With r2SCAN+U+rVV10, we obtain for CsTiCl4 (Cmcm) a largest atomic moment of 0.82 μB, a magnetisation of 0.00 T and a lead of parallel spins over the best other order of -19 meV per magnetic atom.

In experiments on Co2GeMn (Fm-3m), the ordered moment is 3.61 μB (for Mn, spin moment, neutron scattering) and the saturation magnetisation is 1.259 T (L21). Calculations on Heusler Co2GeMn with DFT (r2SCAN) yield a largest atomic moment of 3.17 μB, a magnetisation of 1.27 T, a size of the spin polarisation at Fermi level of 80 % and a lead of parallel spins over the best other order of 150 meV per magnetic atom.

When YbCrO3 (Pnma) is measured, the ordered moment is 2.8 μB (orthorhombic perovskite, for Cr, neutron diffraction). With r2SCAN+U, we obtain for orthorhombic perovskite ytterbium chromite (remark: the magnetic order is undecided) a largest atomic moment of 2.35 μB, a magnetisation of 0.00 T and a lead of parallel spins over the best other order of -33 meV per magnetic atom.

Calculations on fergusonite gadolinium niobate with DFT (r2SCAN) yield a largest atomic moment of 6.88 μB, a magnetisation of 0.00 T and a lead of parallel spins over the best other order of -1 meV per magnetic atom.

With DFT (PBE), we obtain for B4Pu2Ru3Tc3 (No. 191) a largest atomic moment of 4.47 μB, a magnetisation of 0.60 T, a size of the spin polarisation at Fermi level of 44 % and a lead of parallel spins over the best other order of 22 meV per magnetic atom.

In experiments on CrO6OsSr2 (R-3), the ordered moment is 2.03 μB (for Cr, give or take 0.3, at 2 K, by neutron diffraction, on a powder). In experiments on CrO6OsSr2 (R-3), the saturation moment per atom is 0.022 μB (polycrystal, 4.5 K, vibrating-sample magnetometry up to 35 T). Calculations on double perovskite CrO6OsSr2 (No. 225) with r2SCAN+rVV10 yield a largest atomic moment of 2.18 μB, a magnetisation of 0.00 T and a lead of parallel spins over the best other order of -340 meV per magnetic atom.

Calculations on GeIrNa2O6 (No. 14) with DFT (r2SCAN) yield a largest atomic moment of 1.02 μB, a magnetisation of 0.00 T and a lead of parallel spins over the best other order of -89 meV per magnetic atom.

With DFT (r2SCAN), we obtain for AsCoFe3 (No. 160) a largest atomic moment of 2.89 μB, a magnetisation of 1.87 T, a size of the spin polarisation at Fermi level of 34 % and a lead of parallel spins over the best other order of 86 meV per magnetic atom.

Calculations on FMnO (No. 14) with r2SCAN+rVV10 yield a largest atomic moment of 3.17 μB, a magnetisation of 0.00 T and a lead of parallel spins over the best other order of -50 meV per magnetic atom.

With DFT (r2SCAN), we obtain for ZrTi3H4 (Fm-3m) a largest atomic moment of 0.05 μB, a magnetisation of 0.05 T, a size of the spin polarisation at Fermi level of 3 % and a lead of parallel spins over the best other order of 0.7 meV per magnetic atom.

Calculations on Co4PTi (No. 160) with DFT (PBE) yield a largest atomic moment of 1.58 μB, a magnetisation of 0.49 T, a size of the spin polarisation at Fermi level of 41 % and a lead of parallel spins over the best other order of 25 meV per magnetic atom.

With DFT (r2SCAN), we obtain for K2CuCrF6 (Fm-3m) a largest atomic moment of 2.49 μB, a magnetisation of 0.00 T and a lead of parallel spins over the best other order of -0.8 meV per magnetic atom.

Calculations on Cu2F5K (No. 26) with DFT (r2SCAN) yield a largest atomic moment of 0.73 μB, a magnetisation of 0.00 T and a lead of parallel spins over the best other order of -72 meV per magnetic atom.

Experiment gives MnSb2Sr (orthorhombic Pnma) an ordered moment of 4 μB (single crystal, for Mn, 80 K, single-crystal neutron diffraction). Calculations on MnSb2Sr (No. 44) with r2SCAN+rVV10 yield a largest atomic moment of 4.14 μB, a magnetisation of 0.00 T and a lead of parallel spins over the best other order of -323.4 meV per magnetic atom.

Calculations on Br6FeMo (No. 162) with r2SCAN+U yield a largest atomic moment of 3.98 μB and a magnetisation of 0.00 T.

Calculations on AgCrMnO4 (No. 74) with DFT (r2SCAN) yield a largest atomic moment of 2.70 μB, a magnetisation of 0.89 T and a lead of parallel spins over the best other order of 5 meV per magnetic atom.